## NbReSi4 (C2/m)
GGA-PBE results
calculated Eg: 0.00 eV

## α-sodium aluminum dioxide (R-3m), +1% strain applied along the [1-100] axis
revPBE results
remark: doubtful
directionally averaged hole effective mass (harmonic mean): 2.455 m_e

## Hf2ZrTiO8 (P-42m)
GGA-PBEsol results
remark: without LO-TO splitting
highest-frequency Γ mode without LO–TO splitting: 730 cm^-1

## hexagonal ZrVN2 (P-6m2)
GGA-PBE results
remark: without LO-TO splitting
highest-frequency Γ mode without LO–TO splitting: 643 cm^-1

## monoclinic Mg2CdZnO4 (Pm)
AM05 results
remark: without LO-TO splitting
highest-frequency Γ mode without LO–TO splitting: 574 cm^-1

## monoclinic ZnAl6SiN8 (Pm)
HSE06@PBE results
calculated Eg: 4.84 eV

## trigonal lanthanum yttriate (P3m1), +1% strain applied along the [11-20] axis
HSE06@PBE results
calculated Eg: 5.93 eV

## trigonal HfSiCSn (P3m1)
GGA-PBEsol results
ΔHf: 0.68 eV per atom

## PtCu (P63/mmc), on the lattice of CoCu
GGA-PBEsol results
DOS near EF (about ±0.2 eV): 0.323 states/eV per atom
mean magnitude of the group velocity on the Fermi surface: 9.431 10⁵ m/s

## trigonal Cu6S4SeTe (P3m1)
PET-MAD-S 1.6 (machine-learned potential) results
VRH shear modulus G: 17.92 GPa
VRH-averaged elastic modulus E: 50.18 GPa
elastic stiffness constant C11: 105.8 GPa
elastic stiffness constant C12: 72.47 GPa
elastic stiffness constant C13: 68.81 GPa
elastic stiffness constant C33: 122.8 GPa

## InAl2Sb3 (P3m1), at 1.5 GPa
DFT-LDA results
directionally averaged hole effective mass (harmonic mean): 0.116 m_e

## tetragonal NiCuAl2 (P4/mmm)
GGA-PBEsol results
ΔHf: -0.47 eV per atom

## orthorhombic Sr3LaTaAl3O12 (Amm2), -1.6% strain applied along the [100] axis
GGA-PBEsol results
maximum first-shell O–neighbour separation r_max: 1.979 angstrom
mean ε_trans: 0.447 %

## rocksalt lithium chloride, P = 12 GPa
HSE results
calculated Eg: 8.71 eV
observed: LiCl (Fm-3m) at ambient pressure: band gap 9.5 eV (approximate, exciton absorption not clearly separated, optical absorption)

## ThNi2 (P6/mmm)
DFT-LDA results
ΔHf: -0.41 eV per atom

## trigonal Hf2SSe2Te (P3m1), +2.4% isotropic strain within the (0001) plane
LDA (VWN) results
DOS near EF (about ±0.2 eV): 0.165 states/eV per atom

## tetragonal AgZn (P4/mmm)
r²SCAN results
atomic volume: 15.5 Å³/atom
observed: AgZn (Pm-3m): volume 15.72 Å³/atom (diffraction)

## monoclinic Ag2MnSn2F14 (C2/m)
PBE+U results
lattice constant a: 9.184 angstrom
unit-cell edge length b: 6.743 angstrom
c-axis length: 9.309 angstrom
conventional unit cell angle β: 90.70 °

## δ-tantalum(III) nitride (Fm-3m)
GGA-PBEsol results
remark: without LO-TO splitting
highest-frequency Γ mode without LO–TO splitting: 409 cm^-1

## hexagonal La2O3 (P-3m1), +1.5% biaxial strain in the (0001) plane
GGA-PBEsol results
lattice strain perpendicular to the (0001) planes: -1.958 %

## trigonal NbReS3Se (P3m1)
PBE+D3(BJ) results
atomic volume: 18.5 Å³/atom

## wurtzite gallium mononitride
PBE+D3(BJ)-ATM results
lowest Γ-point phonon frequency excluding acoustic modes (imaginary reported as negative): 135.6 cm^-1
average high-frequency dielectric constant: 5.909
static refractive index n(0) averaged over directions: 2.431
observed: electronic permittivity 5.35, refractive index 2.6 (wurtzite, at 360 nm, near band-gap wavelength)

## cubic hafnium dioxide (Fm-3m)
r²SCAN results
calculated Eg: 4.36 eV
observed: HfO2 (phase not stated): band gap 6.0 eV

## berndtite (stannic sulfide) (P-3m1), -2% strain applied along the [11-20] axis
DFT-LDA results
calculated minimum vertical band gap: 1.633 eV
observed: unstrained SnS2 (P-3m1): smallest direct gap 2.88 eV (optical measurement)

## monoclinic TaPtSe4 (P2/m)
rev-vdW-DF2 results
atomic volume: 22.9 Å³/atom

## monoclinic CoNiGeSi (P21/m), using the PtNiGeSi cell parameters
GGA-PBEsol results
mean nearest-neighbor separation: 2.353 angstrom
avg. NN distance at the Co site (10 neighbors): 2.577 angstrom

## tetragonal HfNb4N5 (I4/mmm)
MACE-MPA-0 (machine-learned potential) results
atomic volume: 11.2 Å³/atom

## tetragonal CuAgAl2Se4 (I-4)
GGA-PBEsol results
directionally averaged hole effective mass (harmonic mean): 0.342 m_e

## CoPdNi2Ge4 (Pm)
GGA-PBEsol results
theoretical density: 8.685 g/cc
mean nearest-neighbor separation: 2.351 angstrom
lattice constant a: 5.402 angstrom
unit-cell edge length b: 3.423 angstrom
c-axis length: 5.927 angstrom
conventional unit cell angle β: 90.45 °

## beta-NaFeO2-type zinc germanium dinitride, +1.2% isotropic strain within the (001) plane
GGA-PBE results
calculated minimum vertical band gap: 1.617 eV
observed: unstrained ZnGeN2 (Pna21): band gap 3.3 eV (approximate value)

## MnAl (Pm-3m)
r²SCAN results
remark: not the ground state; doubtful
DOS near EF (about ±0.4 eV): 1.078 states/eV per atom

## Sr8V4O17 (Imm2)
r²SCAN results
maximum atom-resolved spin moment: 1.660 μ_B